Simulation summary

cubic FeNi2Sb [No. 225] by DFT (LDA) (remark: not the ground state) -> computed band gap 0.0 eV
TiO2(B), uniaxially strained by +1% along [100] by TPSS -> computed band gap 2.9 eV; vs observed: TiO2 (TiO2 (B), C2/m): band gap 3.0 eV (n-type)
C10H8I2N2Ni [C2/c], on the lattice of C10H8I2N2Pt by hybrid DFT (HSE06) -> computed band gap 2.3 eV
B2 InTe by HSE12s -> computed band gap 0.0 eV; vs observed: InTe (tetragonal TlSe-type, I4/mcm): band gap 0.4 eV (77 K, scanning tunnelling spectroscopy)
trigonal AlSnO3 [No. 162] by hybrid DFT (HSE06) -> computed band gap 3.5 eV
triclinic C12H36Cl12O6S6Tc3 [No. 2] by vdW-DF-cx -> computed band gap 1.0 eV
orthorhombic RuIrNi2Al4 [No. 25] by WC -> computed band gap 0.0 eV
trigonal Co2AuCu2In [No. 156], at 16 GPa by DFT (LDA) -> computed band gap 0.0 eV
tetragonal ordered Si0.5Ge0.5S2 [No. 82] by CAM-B3LYP -> computed band gap 6.6 eV
monoclinic W2MoCo2Ni7 [No. 12], ε_biax = -4.5% in the (010) plane, all other strains zero by HSE12s -> computed band gap 0.0 eV
YAB (YAl3B4O12), at 8 GPa by hybrid DFT (HSE06) -> computed band gap 7.5 eV; vs observed: YAl3B4O12 (R32) at ambient pressure: optical gap 7.29 eV (vacuum-ultraviolet transmission cutoff)
tetragonal UPO [No. 129] by PBEsol+U (remark: doubtful) -> computed band gap 0.0 eV
tetragonal Sn3Te [No. 82] by DFT-PBEsol -> computed band gap 0.0 eV
monoclinic Ga6SbN2As5 [No. 8] by B1WC -> computed band gap 0.7 eV
CuNbO3 [P21/c], +2% biaxial strain in the (001) plane, other dimensions held by GW (G0W0 from r2SCAN) -> computed band gap 1.4 eV; vs observed: unstrained CuNbO3 (C2/m): band gap 1.89 eV (powder, diffuse reflectance)
tetragonal Y2AuPt3 [No. 99] by DFT (r2SCAN) -> computed band gap 0.0 eV
monoclinic Zr4HfTaMo2C8 [No. 12], (001) biaxial strain, ε = -2% by DFT (r2SCAN) -> computed band gap 0.0 eV
trigonal Hf3Zr2VN6 [No. 156], (0001) biaxial strain, ε = +2% by HISS -> computed band gap 0.0 eV
TiRhAgSn [F-43m] by MS1 -> computed band gap 0.0 eV
Nb2MoSe2Te4 [P3m1] by PBEsol+SOC -> computed band gap 0.0 eV
orthorhombic NaTaS3 [No. 62], at 3 GPa by hybrid DFT (HSE06) -> computed band gap 0.3 eV
trigonal Pb2Bi2Se5 [No. 164] by hybrid DFT (HSE06) -> computed band gap 0.0 eV
tetragonal LaAuAg [No. 107], using the HfAuAg cell parameters by PBEsol+SOC -> computed band gap 0.0 eV
tetragonal SmCr2Si2 [No. 139] by PBEsol+DMFT (remark: 4f levels left out) -> computed band gap 0.0 eV